Experiment gives TiFeH2 (phase not stated) a density of 5.47 g/cm³.
Task: estimate the DFT-PBE result for gamma-TiFeH2 (Cmmm).
Answer: unit cell dimension a 6.161 angstrom, lattice constant b 7.029 angstrom, c lattice constant 2.810 angstrom, crystal density 5.770 g/cm³ and mean nearest-neighbour (NN) spacing 1.841 angstrom

Q: What does DFT-PBEsol give for HfZrO4 (P-4m2) (-3% biaxial strain in the (001) plane)?
A: The volume is 10.5 Å³ per atom.

As measured, AgGaO2 (R-3m) has a highest zone-centre phonon of 674 cm⁻¹ (3-layer polytype, powder, Raman).
Task: estimate the PET-OMat-S+D3(BJ) (machine-learned potential) result for α-AgGaO2 (remark: without LO-TO splitting).
Answer: highest Γ-point phonon frequency 638 1/cm

Task: estimate the MACE-MPA-0 (machine-learned potential) result for Ga7AlP8 (P-4m2) (+2.4% biaxial strain in the (001) plane).
Answer: volume 21.3 Å³ per atom

Task: estimate the DFT-PBEsol result for SrPbZr2O6 (I-42m) (+2% [100] uniaxial strain).
Answer: volume 14.0 Å³ per atom

Q: What does PBE+U give for VAs3O9 (Cc)?
A: The unit cell dimension a is 12.03 angstrom, the lattice constant b is 7.092 angstrom, the c lattice constant is 10.10 angstrom and the conventional unit cell angle β is 93.00 °.

Q: What does DFT-PBE give for WAg (Pm-3m) (at 4 GPa)?
A: The volume is 16.3 Å³ per atom.

Q: What does DFT-PBE give for Ge2SSe (P21/m) ([100]–[010] shear strain: +4.5%)?
A: The directional harmonic mean hole mass ⟨1/mh*⟩⁻¹ is 0.492 m₀.

Q: What does DFT-PBEsol give for Te2V2O9 (Fdd2) (-1.5% biaxial strain in the (001) plane)?
A: The conduction-band effective mass is 5.86 m₀.

Task: estimate the DFT-r2SCAN result for ThRu2Ge2 (I4/mmm).
Answer: formation energy per atom -0.75 eV per atom

Q: What does DFT-PBE give for WMo3S8 (Pmm2) (+2% biaxial strain in the (010) plane, other dimensions held)?
A: The theoretical energy gap is 0.67 eV.

Task: estimate the Stillinger-Weber (force field) result for CdHg3Se2Te2 (Pm) (-3.6% biaxial strain in the (001) plane).
Answer: strain energy 19.05 meV atom⁻¹ and average in-plane normal stress (+ tensile, − compressive) -2.701 GPa